First-principles data

With HSE06, we obtain for a (100) film of Hf2TaSi2 (about 14 Å thick, orientation given in the ordered crystal's axes, with niobium in place of the outermost hafnium) a density of states within about 0.2 eV of the Fermi level of 0.557 states/eV per atom.
Calculations on Bi2Sb4O8BrCl (#139) with HSE06 yield a mean electron mass of 0.29 electron masses.
Calculations on Ta2Rh2In (I4/mmm) with PET-OMat-S (machine-learned potential) yield a bulk modulus of 152 GPa.
Calculations on L12 Fe3Ga (#221) with OFR2 yield a density of states within about 0.4 eV of the Fermi level of 0.552 states/eV per atom, a spin polarisation near the Fermi level of -24.05 % and a largest spin moment on one atom of 2.395 μB. Experimentally, Fe3Ga (Fm-3m) has an ordered moment of 1.7 μB (for Fe).
Calculations on Ba2Ti6O13 (#12) with r2SCAN yield a lattice constant a of 14.97 Å, a lattice constant b of 3.949 Å and a lattice constant c of 9.092 Å.
Calculations on KLi2LaI6 (R3) with PBEsol yield a bulk modulus of 14 GPa.
Calculations on a substitutional Rh impurity at the Cu site (Rh_Cu) (next to 6 Ag and 6 Cu) in Ag3Cu2Al2 (#160) (1 out of 8) with r2SCAN yield a substitution energy of 0.09 eV.
With SevenNet-0+D3(BJ) (machine-learned potential), we obtain for ZrS2Br2 (#12) a bulk modulus of 22 GPa.
With rMS-RPBEl, we obtain for a substitutional Cd impurity at the Pd site (Cd_Pd) in MgPd3Au3 (#176) (1 out of 12) a density of states within about 0.4 eV of the Fermi level of 0.363 states/eV per atom.
Calculations on a SrFeB(100) slab (#129) (t_film = 3.7 Å) with PBEsol+DMFT yield a largest lasting moment of a d shell in the paramagnet of 0.369 μB, a largest instantaneous moment of a d shell of 1.734 μB and a mass enhancement of the quasiparticles of 1.284.
With MACE-MPA-0 (machine-learned potential), we obtain for TiPt3Si6 (#156) an elastic constant C44 of 46.84 GPa, a Poisson's ratio (Hill average) of 0.371, a longitudinal speed of sound in a polycrystal of 4.800 km/s, a transverse speed of sound in a polycrystal of 2.173 km/s and an elastic Debye temperature of 287.9 K.
Calculations on a sheet of Sb2STe2 (#10) (1L nanosheet) with SG4 yield an ionization potential of 5.00 eV.
Calculations on monoclinic iron(III) arsenate with HSEsol (remark: not the ground state) yield a calculated widest gap near the Fermi level of 3.671 eV, a calculated gap between filled and empty levels of 3.671 eV and a largest spin moment on one atom of 4.084 μB. Measurements on it find an ordered moment of 4.01 μB (for Fe, 4.2 K, time-of-flight neutron powder diffraction).
With PBEsol, we obtain for a (110) film of PdCd (~11 Å thick) a work function of 4.30 eV.
Calculations on a substitutional In impurity at the Si site (In_Si) in Co3Si (#194) (1 out of 6) with r2SCAN yield a spin polarisation near the Fermi level of -60.43 %, a net spin moment of the cell of 25.44 μB and a largest spin moment on one atom of 1.525 μB.
With SevenNet-l3i5 (machine-learned potential), we obtain for neutral Cd on the Zn site (Cd_Zn) in MgCd2ZnO4 (#10) (32-atom supercell, referenced to the pure elements) a defect formation energy of 0.80 eV.